Computed values

* MnTiO4 (P21/c, #14), Ti_Mn⁰ defect, 36-site supercell, all Δμ = 0 relative to the elemental phases: DFT-PBEsol defect formation enthalpy ΔHf -4.1 eV
* (110) GaNi2Ti surface (P4/mmm, #123), thickness t = 4.3 Å: optPBE-vdW electronic density of states near the Fermi level (within about 0.2 eV) 0.779 states/eV per atom
* MoTa2N3 (P-6m2, #187): DFT-HSE06 calculated band gap 0.0 eV
* AlCuNb (I4mm, #107): r2SCAN+SOC volume 15 Å3/atom
* BaNb2O6 (Pbam): DFT-PBEsol volume 14 Å3/atom [observed: BaNb2O6 (P21/c): volume = 13.86 Å³/atom (diffraction)]
* VWIr2 (Imma): DFT-HSE06 ΔEf -0.4 eV atom⁻¹
* B1 InAs, Ir_In defect, substitution level 1/16: r2SCAN+SOC (remark: doubtful) substitutional energy -0.1 eV
* hcp Ni (P63/mmc): DFT (LDA) electronic density of states near the Fermi level (within about 0.4 eV) 1.698 states/eV per atom, spin polarisation near the Fermi level -64.89 %, maximum spin magnetic moment on a single atom 0.632 μ_B [observed: Ni (Fm-3m): ordered moment = 0.62 μB (for Ni, neutron scattering)]
* Hf6Al2N (Fm-3m), (111) surface, 20.1 Å film: PET-OMat-S (machine-learned potential) specific surface energy 1.6 J/m2
* Ir5Zn3Cr (Imm2, #44): DFT-PBEsol electronic density of states near the Fermi level (within about 0.4 eV) 0.733 states/eV per atom, spin polarisation near the Fermi level 15.62 %, maximum spin magnetic moment on a single atom 1.202 μ_B, ΔE_mix vs. I4/mmm CrIr8 and I4/mmm CrZn8 -22.45 meV atom⁻¹
* Mg2Cd8S6Te3Se (Pm): DFT-HSE06 volume 28 Å3/atom
* (110) Ga2GeBi surface (I-42d, #122), thickness t = 8.5 Å: DFT-r2SCAN average nearest-neighbor distance 2.498 Å, slab thickness between the outermost nuclei 7.394 Å, closest atom–atom distance 2.395 Å